Simulation summary

- Ga<sub>3</sub>NAs<sub>2</sub> in I-4m2: r2SCAN elastic constant C44 61.68 GPa, Poisson's ratio (Hill average) 0.263, Vickers hardness (empirical estimate) 7.962 GPa, longitudinal speed of sound in a polycrystal 5.403 km/s, transverse speed of sound in a polycrystal 3.066 km/s, elastic Debye temperature 384.4 K
- Mg4ZnO5 in I4/m: MACE-MPA-0 (machine-learned potential) elastic constant C44 123.6 GPa
- MgHgSeTe in P3m1: MACE-MPA-0 (machine-learned potential) elastic constant C44 13.57 GPa, Poisson's ratio (Hill average) 0.327, longitudinal speed of sound in a polycrystal 3.232 km/s, transverse speed of sound in a polycrystal 1.641 km/s, elastic Debye temperature 171.2 K
- 2H-copper scandium oxide: MACE-MPA-0 (machine-learned potential) elastic constant C44 15.00 GPa, Poisson's ratio (Hill average) 0.366, longitudinal speed of sound in a polycrystal 6.583 km/s, transverse speed of sound in a polycrystal 3.023 km/s, elastic Debye temperature 430.6 K
- W<sub>7</sub>CrN<sub>8</sub> in P3m1: SevenNet-l3i5 (machine-learned potential) elastic constant C44 110.5 GPa, Poisson's ratio (Hill average) 0.255, longitudinal speed of sound in a polycrystal 5.043 km/s, transverse speed of sound in a polycrystal 2.891 km/s, elastic Debye temperature 443.1 K
- Au<sub>2</sub>CuAl in I-4m2: EAM (force field) elastic constant C44 51.78 GPa, Poisson's ratio (Hill average) 0.372
- Fe<sub>6</sub>PtNi in P-6m2: EAM (force field) elastic constant C44 39.87 GPa, Poisson's ratio (Hill average) 0.390, longitudinal speed of sound in a polycrystal 4.224 km/s, transverse speed of sound in a polycrystal 1.796 km/s, elastic Debye temperature 266.8 K
- molybdenum (Mo): r2SCAN elastic constant C44 107.3 GPa, Poisson's ratio (Hill average) 0.297, longitudinal speed of sound in a polycrystal 6.611 km/s, transverse speed of sound in a polycrystal 3.549 km/s, elastic Debye temperature 471.2 K [measured: C44 = 110 GPa (single crystal, 293 K, ultrasonic), Poisson's ratio = 0.32 (isotropic), longitudinal speed of sound = 6250 m/s (bcc), transverse speed of sound = 3500 m/s, or 3.5 km/s (polycrystal), Debye temperature = 380 K (bcc, mean value)]
- Mg3PH3 in Pm-3m: PBEsol elastic constant C44 33.61 GPa
- In<sub>6</sub>GaAlN<sub>8</sub> in P3m1: PET-OMat-S (machine-learned potential) elastic constant C44 57.84 GPa
- Mg3SSeTe in P3m1: PET-OMat-S (machine-learned potential) elastic constant C44 11.75 GPa, Poisson's ratio (Hill average) 0.344, longitudinal speed of sound in a polycrystal 4.481 km/s, transverse speed of sound in a polycrystal 2.185 km/s, elastic Debye temperature 240.9 K
- HfWN<sub>2</sub> in P-6: PET-OMat-S (machine-learned potential) elastic constant C44 163.8 GPa, Poisson's ratio (Hill average) 0.281, longitudinal speed of sound in a polycrystal 5.894 km/s, transverse speed of sound in a polycrystal 3.256 km/s, elastic Debye temperature 475.9 K
- LiScCoH<sub>5</sub> in P4/nmm: PET-OMat-S (machine-learned potential) elastic constant C44 26.71 GPa, Poisson's ratio (Hill average) 0.230, longitudinal speed of sound in a polycrystal 5.862 km/s, transverse speed of sound in a polycrystal 3.471 km/s, elastic Debye temperature 565.7 K
- InBSb2 in R3m: PET-OMat-S (machine-learned potential) elastic constant C44 17.99 GPa, Poisson's ratio (Hill average) 0.353, Vickers hardness (empirical estimate) 2.305 GPa, longitudinal speed of sound in a polycrystal 3.373 km/s, transverse speed of sound in a polycrystal 1.607 km/s, elastic Debye temperature 181.8 K
- hexagonal tungsten disilicide in P6<sub>4</sub>22: r2SCAN elastic constant C44 155.8 GPa
- wurtzite aluminum antimonide in P6<sub>3</sub>mc, pressure: 0.5 GPa: MACE-MPA-0 (machine-learned potential) elastic constant C44 22.48 GPa, Poisson's ratio (Hill average) 0.305, longitudinal speed of sound in a polycrystal 4.566 km/s, transverse speed of sound in a polycrystal 2.418 km/s, elastic Debye temperature 259.9 K [measured: AlSb (F-43m) at ambient pressure: longitudinal speed of sound = 4.91 km/s, transverse speed of sound = 2.84 km/s; AlSb (zincblende, F-43m) at ambient pressure: Poisson's ratio = 0.33, Debye temperature = 292 K (300 K)]
- Ga3Al4As7 in R3m, R3m order with 29% unlike pairs: GFN1-xTB (tight binding) elastic constant C44 25.60 GPa, Poisson's ratio (Hill average) 0.300, Vickers hardness (empirical estimate) 4.346 GPa, longitudinal speed of sound in a polycrystal 4.784 km/s, transverse speed of sound in a polycrystal 2.555 km/s, elastic Debye temperature 300.4 K
- Ni<sub>3</sub>SeO<sub>6</sub> in R3: PET-OMat-S (machine-learned potential) elastic constant C44 74.09 GPa, Poisson's ratio (Hill average) 0.282, longitudinal speed of sound in a polycrystal 6.814 km/s, transverse speed of sound in a polycrystal 3.757 km/s, elastic Debye temperature 577.6 K
- IrCo<sub>3</sub>Si<sub>4</sub> in R3: GFN1-xTB (tight binding) elastic constant C44 66.91 GPa
- NbSi3CGe3 in R3m: PET-OMat-S (machine-learned potential) elastic constant C44 22.59 GPa, Poisson's ratio (Hill average) 0.393, longitudinal speed of sound in a polycrystal 4.793 km/s, transverse speed of sound in a polycrystal 2.016 km/s, elastic Debye temperature 255.8 K
- FePtCo<sub>6</sub> in P4/mmm: MACE-MPA-0 (machine-learned potential) elastic constant C44 124.7 GPa
- MnFe<sub>6</sub>Pt in P4/mmm: PET-OMat-S (machine-learned potential) elastic constant C44 103.6 GPa
- B2 RuAl in Pm-3m: PBE elastic constant C44 123.4 GPa, Poisson's ratio (Hill average) 0.275, longitudinal speed of sound in a polycrystal 6.609 km/s, transverse speed of sound in a polycrystal 3.684 km/s, elastic Debye temperature 511.1 K [measured: Poisson's ratio = 0.28 (polycrystal, experimental column of Table 8)]
- ordered AlP<sub>0.375</sub>As<sub>0.625</sub> in R3m: PET-MAD-S 1.6+D3(BJ) (machine-learned potential) elastic constant C44 37.64 GPa
- ordered Sn<sub>0.2</sub>Si<sub>0.8</sub>C in P3m1: PET-OMat-S (machine-learned potential) elastic constant C44 130.1 GPa, Poisson's ratio (Hill average) 0.172, Vickers hardness (empirical estimate) 22.70 GPa, longitudinal speed of sound in a polycrystal 9.543 km/s, transverse speed of sound in a polycrystal 6.006 km/s, elastic Debye temperature 869.5 K
- Mg4GeSiO8 in I-4: MACE-MPA-0 (machine-learned potential) elastic constant C44 64.28 GPa, Poisson's ratio (Hill average) 0.305, longitudinal speed of sound in a polycrystal 6.843 km/s, transverse speed of sound in a polycrystal 3.625 km/s, elastic Debye temperature 524.6 K
- Ta<sub>2</sub>NbN<sub>3</sub> in P-6: SevenNet-l3i5 (machine-learned potential) elastic constant C44 159.9 GPa
- Mn<sub>6</sub>IrPt in P-6m2: MACE-MPA-0 (machine-learned potential) elastic constant C44 65.55 GPa, Poisson's ratio (Hill average) 0.143, longitudinal speed of sound in a polycrystal 4.333 km/s, transverse speed of sound in a polycrystal 2.795 km/s, elastic Debye temperature 397.7 K
- Mn<sub>3</sub>Co<sub>3</sub>GaSi in P4mm: SevenNet-l3i5 (machine-learned potential) (remark: doubtful: it relaxed to a cell whose proportions differ from the given one's by over 8%) elastic constant C44 124.8 GPa
- Ti2P4Te in P-6m2: PET-OMAD-S (machine-learned potential) elastic constant C44 2.13 GPa
- NaCl-type cadmium telluride, same cell size and shape as HgTe: PBE elastic constant C44 14.83 GPa, Poisson's ratio (Hill average) 0.320, longitudinal speed of sound in a polycrystal 3.142 km/s, transverse speed of sound in a polycrystal 1.615 km/s, elastic Debye temperature 175.4 K [measured: unstrained CdTe (F-43m): Debye temperature = 162 K; unstrained CdTe (zincblende, F-43m): Poisson's ratio = 0.41, longitudinal speed of sound = 3.4 km/s (300 K), transverse speed of sound = 1.7 km/s (300 K)]
- Cd<sub>3</sub>Hg<sub>3</sub>S<sub>5</sub>Se in P3m1: PET-OMAD-S (machine-learned potential) elastic constant C44 11.92 GPa, Poisson's ratio (Hill average) 0.385, longitudinal speed of sound in a polycrystal 3.463 km/s, transverse speed of sound in a polycrystal 1.500 km/s, elastic Debye temperature 171.2 K